Computed values

TiSn<sub>3</sub>SSe<sub>7</sub> (space group P3m1), biaxially strained by +1.5% in the (0001) plane, cell otherwise fixed
functional: vdW-DF-cx
remark: doubtful: the gap is so narrow that the bands may be crossed or inverted
calculated band gap: 0.13 eV

Na2Cr2O7 (space group C2/m)
functional: r²SCAN
atomic volume: 14.6 Å³/atom
measured: Na2Cr2O7 (P-1): volume = 14.97 Å³/atom (diffraction)

EuHg (space group R-3m)
functional: GGA-PBEsol
formation energy per atom: -0.42 eV per atom

Fe2Co3Pt4 (space group C2/m)
functional: HSE
density of electronic states g(E) within roughly 0.2 eV on either side of the Fermi level: 0.313 states/eV per atom
spin polarisation near the Fermi level: -36.81 %
largest on-site spin moment: 3.534 Bohr magnetons

Na<sub>2</sub>ZnSnTe<sub>4</sub> (space group I-4)
functional: GGA-PBEsol
remark: doubtful: it relaxed to a cell whose proportions differ from the given one's by over 8%
effective mass of electrons: 0.21 m_0

NbAs<sub>2</sub> (niobium diarsenide) (space group Pa-3)
functional: LDA
remark: doubtful: it includes the strain energy of another functional's geometry
energy per atom referenced to the C2/m structure: 780.6 meV/atom

Mn<sub>6</sub>Fe<sub>3</sub>Co<sub>2</sub>Ni (space group Cc)
functional: MACE-MPA-0 (machine-learned potential)
speed of sound (shear waves, polycrystal): 3.401 km/s
Debye characteristic temperature from elastic data: 511.6 K

Zr2Co3Ni (space group R-3m), -0.75% biaxial strain in the (10-10) plane
functional: r²SCAN
c: 11.71 Å
density: 8.691 g cm⁻³
⟨d<sub>NN</sub>⟩: 2.539 Å
shortest Zr nearest-neighbour distance: 2.811 Å
distance from zirconium to the furthest atom in its first coordination sphere: 2.981 Å
out-of-plane strain ε<sub>⊥</sub> for the (10-10) orientation: 0.608 %

Co<sub>2</sub>AlSi (space group Fm-3m), ISPIN = 1
functional: WC
remark: doubtful: it includes the strain energy of another functional's geometry
ΔE vs. the FM-initialized calculation: 36.74 meV per Co atom

In<sub>3</sub>B<sub>2</sub>P<sub>5</sub> (space group P4/mmm)
functional: WC
calculated band gap: 0.00 eV

layered hexagonal MgMoN<sub>2</sub>, biaxial ε<sub>∥</sub> = -1.5%, (0001) plane
functional: CHGNet 0.3.0+D3(BJ) (machine-learned potential)
energy difference ΔE with respect to the unstrained lattice: 5.233 meV/atom
average in-plane normal stress (+ tensile, − compressive): -5.413 GPa

EuC<sub>2</sub> (europium dicarbide) (space group C2/c)
functional: r²SCAN
bulk modulus K: 52 GPa

Pt<sub>5</sub>Au (space group P4/mmm)
functional: GGA-PBEsol
single-crystal elastic constant C33: 314.0 GPa
single-crystal elastic constant C44: 65.52 GPa
Voigt-Reuss-Hill Poisson ratio ν<sub>VRH</sub>: 0.397
longitudinal wave speed c<sub>L</sub> in a polycrystal: 4.016 km/s
speed of sound (shear waves, polycrystal): 1.660 km/s
Debye characteristic temperature from elastic data: 225.0 K

RuPt<sub>3</sub> (space group P4/nmm), pressurized to 5 GPa
functional: BEEF-vdW
density of electronic states g(E) within roughly 0.2 eV on either side of the Fermi level: 1.355 states/eV per atom

Cu<sub>2</sub>Au<sub>6</sub>In (space group Immm)
functional: HSE
atomic volume: 16.8 Å³/atom

Y<sub>4</sub>IrS<sub>3</sub> (space group Cmmm)
functional: SevenNet-0 (machine-learned potential)
formation energy per atom: -1.73 eV per atom

PbHg<sub>5</sub>Se<sub>6</sub> (space group C2/m)
functional: MACE-MPA-0 (machine-learned potential)
lowest Γ-point phonon frequency excluding acoustic modes (imaginary reported as negative): -33.84 1/cm

SrLu2HfO6 (space group R-3), -1% biaxial strain in the (0001) plane
functional: HSE
out-of-plane strain ε<sub>⊥</sub> for the (0001) orientation: 0.561 %

CoMn (space group P3m1)
functional: TPSS
density of electronic states g(E) within roughly 0.2 eV on either side of the Fermi level: 1.177 states/eV per atom
mean Fermi velocity ⟨v<sub>F</sub>⟩: 2.742 10⁵ m/s
spin polarisation near the Fermi level: -11.88 %
largest on-site spin moment: 1.508 Bohr magnetons

LiSr<sub>2</sub>AuO<sub>4</sub> (space group P4/mmm), biaxial ε<sub>∥</sub> = +2%, (001) plane
functional: HSEsol
calculated direct band gap: 2.878 eV

BaAuZn<sub>2</sub>Ga (space group I4mm)
functional: rSCAN
density of electronic states g(E) within roughly 0.2 eV on either side of the Fermi level: 0.493 states/eV per atom

ScGaInAlN<sub>4</sub> (space group Pm)
functional: r²SCAN
isotropic shear modulus μ (Hill approximation): 71.34 GPa
E<sub>VRH</sub>: 187.7 GPa
Voigt-Reuss-Hill Poisson ratio ν<sub>VRH</sub>: 0.316
longitudinal wave speed c<sub>L</sub> in a polycrystal: 7.244 km/s
speed of sound (shear waves, polycrystal): 3.760 km/s

Ga<sub>7</sub>As<sub>5</sub>Sb<sub>2</sub> (space group R3m)
functional: PET-OMAD-S+D3(BJ) (machine-learned potential)
remark: without LO-TO splitting
highest-frequency Γ mode without LO–TO splitting: 270 1/cm

Sc5BSn3 (space group P63/mcm)
functional: r²SCAN
formation energy per atom: -0.70 eV per atom